Simulation summary

Formula & Symmetry & Case & Theory & Calculated least direct gap [eV] & experimental value \\
\hline
AgNbO3 & Pbcm & on the r2SCAN structure & PBEsol-1/2 & 3.58 & band gap = 2.8 eV (polycrystal, UV-vis absorption) \\
Rb4Ge(P2S6)2 & C2/c & on the r2SCAN+rVV10 structure & G0W0 from r2SCAN & 4.03 & - \\
FeGa3 & P42/mnm & - & r2SCANh & 1.53 & - \\
CdGeP$_2$ chalcopyrite & - & on the r2SCAN structure & LC-ωPBE & 6.26 & band gap = 1.72 eV (chalcopyrite, 298 K, direct) \\